{"compound": "β-quartz GeO2", "space_group": "P6222", "method": "PET-OMat-S (machine-learned potential)", "volume [Å³/atom]": 16.8, "experiment": "GeO2 (P42/mnm): volume = 9.26 Å³/atom (diffraction)"}